With PET-OMat-S (machine-learned potential), we obtain for cubic ZrIr2 [Fd-3m] an average volume per atom of 17 Å³/atom. In experiments on ZrIr2 (Fd-3m), the volume is 16.61 Å³/atom (diffraction).